Simulation summary

- Hf2O8SiSn [I-4m2]: SevenNet-0+D3(BJ) (machine-learned potential) E_form -2.9 eV atom⁻¹
- Rb2SbBr6 [Fm-3m], neutral C interstitial, 36-atom cell, from the pure elements: PET-OMAD-S (machine-learned potential) defect formation enthalpy ΔHf 3.4 eV
- gallium aluminum oxide GaAlO3 [R-3], (0001) surface, 13.4-Å-thick slab: HSE06@PBE ionization energy 7.9 eV
- Ag2GeS3 [Cmc2_1]: r²SCAN atomic volume 22 A^3/atom [measured: volume 22.06 Å³/atom (diffraction)]
- hexagonal-diamond germanium [P6_3/mmc], (10-11) surface, hydrogen-terminated film, 7.8 Å thick: PET-OMAD-S (machine-learned potential) surface formation energy with respect to the bulk and H2 molecules 0.342 J m-2
- intermetallic TaW5 [P2/m], (100) surface, 10.9-Å-thick slab: optB88-vdW workfunction 4.3 eV
- diantimony trisulfide [R-3m], isolated sheet, 3-layer stack: HSEsol computed minimum direct energy gap 0.669 eV [measured: bulk Sb2S3 (Pnma): smallest direct gap 1.72 eV (single crystal, direct, optical absorption)]
- intermetallic PdPb2 [I4/mcm], tin dopant on a lead site (SnPb), 1/16 substitution: GGA-PBEsol mean density of states in a window of roughly ±0.4 eV centred on EF 0.482 states/eV per atom